tetragonal ReV3 (P4/mmm) by rSCAN → average DOS within approximately ±0.2 eV of the Fermi level 1.062 states/eV per atom, mean carrier speed at the Fermi energy 3.959 10⁵ m/s
cubic AgF3Rb (Pm-3m), started as I4/mcm by GGA-PBE → V/N 17.6 Å3/atom; vs lab value: AgF3Rb (I4/mcm): volume = 16.94 Å³/atom (diffraction)
tetragonal Co2MnNi (P4/mmm) by MACE-MPA-0 (machine-learned potential) (remark: without LO-TO splitting) → maximum zone-center phonon frequency (no LO-TO splitting) 253 1/cm
trigonal lithium aluminium oxide (P3m1) by GGA-PBE → V/N 10.3 Å3/atom; vs lab value: LiAlO2 (P41212): volume = 10.52 Å³/atom (diffraction)
Ba3RuMn2O9 (Cm) by PBE+U → V/N 14.1 Å3/atom
La2ScAlO6 (P4/mmm), at 5 GPa by GGA-PBEsol → V/N 11.6 Å3/atom
Ce2HfO6 (P-3m1) by GGA-PBEsol → V/N 12.2 Å3/atom
delafossite AgTaN2 (R-3m) by mBJ → theoretical minimum direct band gap 1.737 eV
orthorhombic B7N8Sc (Amm2) by PBE+D3(BJ) → harmonic mean of the directional hole effective masses 5.234 mₑ
hexagonal Si2TaTi (P-6m2), +2.4% uniaxial strain along [001] by r²SCAN (remark: doubtful) → strain energy 1.473 meV atom⁻¹
monoclinic PbS2Zn (Cm) by vdW-DF-cx → heat of formation -0.66 eV/atom
α-elemental tin by LDA (remark: doubtful) → average DOS within approximately ±0.2 eV of the Fermi level 0.053 states/eV per atom
trigonal Ge5Si (P3m1) by GW (G0W0 from PBE) (remark: doubtful: the step to a band edge, which was taken from another method's bands, may not hold here) → theoretical energy gap 0.62 eV
rhombohedral CN4Ti5 (R-3m) by RPBE → V/N 9.9 Å3/atom
CaIn2Si2 (P4mm) by rSCAN (remark: doubtful) → average DOS within approximately ±0.2 eV of the Fermi level 0.149 states/eV per atom
zinc-blende GaAs (F-43m) by WC → harmonic mean of the directional hole effective masses 0.057 mₑ; vs lab value: hole mass = 0.51 m_e (300 K)
orthorhombic CdO5Sn2 (Cmcm) by GGA-PBEsol → V/N 14.5 Å3/atom
rhombohedral Ge5Si3Sn2 (R3m) by GFN1-xTB (tight binding) → single-crystal elastic constant C44 25.64 GPa
monoclinic GeO4Si (P21), -0.8% biaxial strain in the (001) plane by MACE-MPA-0 (machine-learned potential) → strain energy 0.325 meV atom⁻¹, mean in-plane stress σ∥ (positive = tensile) -0.416 GPa
orthorhombic BiNbTe4 (Imma), +0.5% biaxial strain in the (010) plane by r²SCAN → longest Te bond length in the first coordination shell 3.396 Å, (010) out-of-plane strain -0.595 %
cubic HfSe8Zr3 (P-43m) by AM05 → electron effective mass m* 0.23 mₑ
manganese metatitanate-I, -4.5% biaxial strain in the (0001) plane, other dimensions held by HSE → theoretical minimum direct band gap 2.528 eV, largest on-site spin moment 4.397 μB; vs lab value: unstrained MnTiO3 (I, R-3): ordered moment = 4.55 μB (for Mn, neutron diffraction)
NaCl-type rubidium bromide by GW (G0W0 from PBEsol) → theoretical energy gap 6.82 eV; vs lab value: band gap = 7.4 eV (rocksalt)
Sb8Se3Te (P3m1), -3.6% biaxial strain in the (0001) plane, other dimensions held by SCAN (remark: doubtful) → average DOS within approximately ±0.4 eV of the Fermi level 0.381 states/eV per atom